Computed values

PET-MAD-S 1.6 (machine-learned potential) run on Au6PbBi in Pmm2 (remark: doubtful: it relaxed to a cell whose proportions differ from the given one's by over 8%) finished: V/N = 21.4 Å³ per atom
HSE06 run on CuAu-ordered CuInS2 in P-4m2, +1.6% biaxial strain in the (001) plane finished: V/N = 21.7 Å³ per atom; vs expt.: unstrained CuInS2 (I-42d): volume 21.22 Å³/atom (diffraction)
r2SCAN run on Hf₂Co₃NiSi₄ in C222 finished: V/N = 13.1 Å³ per atom
PBEsol run on Ge₃ZnS₄ in R-3m finished: V/N = 18.2 Å³ per atom